Simulation summary

TiVSi [R3m], at 6 GPa by PET-OMat-S (machine-learned potential) => volume 15.1 Å³ per atom
chromium nitride (CrN) [I4/mmm] by SevenNet-l3i5 (machine-learned potential) => volume 9.0 Å³ per atom [lab value: CrN (Fm-3m): volume = 8.92 Å³/atom (diffraction)]
TlGaSeTe [Fmmm], -1% [100] uniaxial strain by PET-OMat-S (machine-learned potential) => volume 30.2 Å³ per atom
TaNb<sub>2</sub>WC<sub>4</sub> [Pmm2], +1.5% (001) biaxial strain by MACE-MPA-0 (machine-learned potential) => volume 11.5 Å³ per atom